Simulation summary

crystal	symmetry	case	theory	theoretical E<sub>g</sub>^dir [eV]	experiment
K<sub>2</sub>CuGa<sub>3</sub>Se<sub>6</sub> (potassium copper gallium selenide)	C2/c, #15	on the r2SCAN+rVV10 structure	HSE06 with spin-orbit coupling	2.31	-
RbSn2Br5	I4/mcm	-	HSE06 hybrid DFT	3.34	optical gap 3.08 eV (powder, 295 K, diffuse reflectance)
NaYTe4O10	P42/nbc	-	GGA-PBEsol	3.10	-
1T-PtS2	P-3m1	on the r2SCAN+rVV10 structure	G₀W₀@PBE	1.32	-
Zn<sub>2</sub>P<sub>2</sub>S<sub>6</sub> (zinc hexathiohypodiphosphate)	C2/m, #12	on the r2SCAN+rVV10 structure	HLE17	3.13	-
Bi<sub>2</sub>Ge<sub>3</sub>O<sub>9</sub>	P6<sub>3</sub>/m, #176	-	RPBE	3.25	-
BiCdO2Cl	P21/m	-	r²SCAN+D3	3.61	-
K3Nb2AsSe11	Cc	-	r²SCANh	2.08	-